Cs2O (space group Pnma, #62) by r2SCAN+rVV10 => cell volume per atom 32 Å^3/atom; vs lab value: Cs2O (R-3m): volume = 33.10 Å³/atom (diffraction)
BaS·8H2O (space group Amm2, #38) by r2SCAN+rVV10 => cell volume per atom 8 Å^3/atom
NbHfTe (space group P4/nmm, #129) by DFT-PBE => cell volume per atom 24 Å^3/atom
PtFe3Zr2 (space group R-3m, #166) by DFT-PBE => cell volume per atom 15 Å^3/atom